* rhombohedral Cu$_{2}$AuNi (R3m): PET-OMat-S (machine-learned potential) volume per atom 13.3 Å^3/atom
* trigonal HgMgS$_{2}$ (P3m1): PBEsol ΔE$_{f}$ -0.79 eV per atom
* TiCoAgCu (P4mm), at 8 GPa: PBEsol computed band gap 0.00 eV
* trigonal Mo$_{2}$WTaC$_{4}$ (P3m1): r²SCAN density of electronic states g(E) within roughly 0.2 eV on either side of the Fermi level 0.321 states/eV per atom
* tetragonal AuBSe$_{2}$ (I$\bar{4}$2d): WC hole effective mass (harmonic mean over directions) 0.566 m0
* orthorhombic Mo$_{2}$PtNbSe$_{8}$ (Pmm2): LDA density of electronic states g(E) within roughly 0.4 eV on either side of the Fermi level 0.562 states/eV per atom
* VMo2TaS8 (Pmm2): rVV10 (remark: without LO-TO splitting) highest-frequency Γ mode without LO–TO splitting 403 cm⁻¹
* tetragonal Ag$_{4}$Mg$_{2}$Ca (I4/mmm): r²SCAN ρ(300 K) 8.6 μΩ cm
* half-Heusler RhHfAs (F$\bar{4}$3m): r²SCAN ΔE$_{f}$ -1.09 eV per atom
* rhombohedral In$_{7}$P$_{3}$As$_{4}$ (R3m): r²SCAN ρ$_{calc}$ 5.199 g/cc, average nearest-neighbor distance ⟨d$_{NN}$⟩ 2.595 angstrom, a-axis lattice constant 4.258 angstrom, unit cell dimension c 73.02 angstrom, average nearest-neighbor distance at the 4-coordinate In site 2.608 angstrom
* tetragonal BiCa$_{4}$TeSBr (I$\bar{4}$m2): rVV10 Ca$_{4}$BiTe$_{2}$Br–Ca$_{4}$BiS$_{2}$Br mixing energy (I4/mmm endmembers as reference) 2.288 meV atom⁻¹
* tetragonal HgCdMgS$_{3}$ (P$\bar{4}$m2): r²SCAN frequency of the lowest Γ-point optical mode (negative values denote imaginary frequencies) 22.62 cm⁻¹, average lattice thermal conductivity at 300 K 2.149 W/mK, lattice thermal conductivity perpendicular to the c axis at 300 K 2.855 W/mK, lattice thermal conductivity κ$_{L}$ along c at 300 K 0.737 W/mK, orientation-averaged phonon thermal conductivity at 300 K for isotopically pure material 2.195 W/mK
* rhombohedral Ni$_{3}$Li$_{2}$Si (R$\bar{3}$m): mBEEF volume per atom 11.9 Å^3/atom
* tetragonal Mg$_{4}$Na$_{2}$Cs$_{2}$As$_{3}$P (I4mm): PET-MAD-S 1.6+D3(BJ) (machine-learned potential) volume per atom 27.5 Å^3/atom
* monoclinic Al$_{2}$Au$_{2}$SeS$_{3}$ (Cm): TASK computed band gap 2.77 eV
* orthorhombic Al$_{2}$GeO$_{5}$ (Cmcm): HSE06 computed band gap 6.04 eV
* monoclinic ZrLaBa$_{2}$O$_{6}$ (C2/m), pressurized to 8 GPa: HSE06 computed band gap 0.00 eV
* hexagonal Pd$_{3}$W (P6$_{3}$/mmc): BEEF-vdW volume per atom 15.5 Å^3/atom
* tetragonal MgRbH$_{2}$F (P4/mmm), [110] axis strained uniaxially by +2.25%: DD-RSH-CAM computed band gap 5.41 eV
* trigonal Ga$_{6}$P$_{3}$AsSb$_{2}$ (P3m1): optB86b-vdW computed band gap 0.00 eV
* 4H-ZnS, pressurized to 2.5 GPa: r²SCAN volume per atom 19.0 Å^3/atom; vs lab value: ZnS (4-layer polytype, P63mc) at ambient pressure: volume 19.81 Å³/atom (diffraction)
* tetragonal ZrHfN$_{2}$O (I4mm): MACE-MPA-0 (machine-learned potential) bulk elastic modulus 128 GPa
* orthorhombic ZnHgMg$_{2}$Te$_{4}$ (Pmm2): PBE0 computed smallest valence-to-conduction band gap at the same k-point 2.455 eV
* orthorhombic AgLiGeO$_{3}$ (P2$_{1}$2$_{1}$2$_{1}$): PBEsol volume per atom 12.4 Å^3/atom
* tetragonal In$_{2}$BP$_{3}$ (I$\bar{4}$m2), [001] axis strained uniaxially by -3%: r²SCAN a-axis lattice constant 3.813 angstrom, unit cell dimension c 16.70 angstrom, ρ$_{calc}$ 4.560 g/cc, average nearest-neighbor distance ⟨d$_{NN}$⟩ 2.312 angstrom, minimum first-shell coordination distance d$_{min}$ of P 2.153 angstrom, distance from phosphorus to the furthest atom in its first coordination sphere 2.471 angstrom
* monoclinic MgGeO$_{3}$ (P2$_{1}$/m), +3.6% biaxial strain parallel to (001), zero out-of-plane strain: SevenNet-0+D3(BJ) (machine-learned potential) frequency of the lowest Γ-point optical mode (negative values denote imaginary frequencies) 80.12 cm⁻¹
* rhombohedral MgPbSe$_{2}$ (R3m): r²SCAN+rVV10 ρ$_{calc}$ 5.631 g/cc, average nearest-neighbor distance ⟨d$_{NN}$⟩ 2.651 angstrom, a-axis lattice constant 4.155 angstrom, unit cell dimension c 23.04 angstrom, average nearest-neighbor distance at the 3-coordinate Mg site 2.576 angstrom
* rhombohedral B$_{4}$PSb$_{3}$ (R3m): HSE06 ΔE$_{f}$ 0.22 eV per atom
* tetragonal Cs5AuSOSe (P4mm, no. 99): LDA (remark: doubtful: the cell and its end members may not have kept one structure) Cs$_{5}$AuO$_{2}$Se–Cs$_{5}$AuS$_{2}$Se mixing energy (P4/mmm endmembers as reference) -11.49 meV atom⁻¹
* orthorhombic Al$_{2}$O$_{3}$ (Cmc2$_{1}$), +3% biaxial strain parallel to (001), zero out-of-plane strain: r²SCAN average nearest-neighbor distance ⟨d$_{NN}$⟩ 1.746 angstrom, minimum first-shell coordination distance d$_{min}$ of O 1.704 angstrom, distance from oxygen to the furthest atom in its first coordination sphere 1.834 angstrom
* tetragonal TiZrSi (P4/nmm): r²SCAN volume per atom 17.6 Å^3/atom
* cubic In$_{2}$LiIr (Fm$\bar{3}$m), cell parameters taken from IrRhIn$_{2}$: M06-SX computed band gap 0.00 eV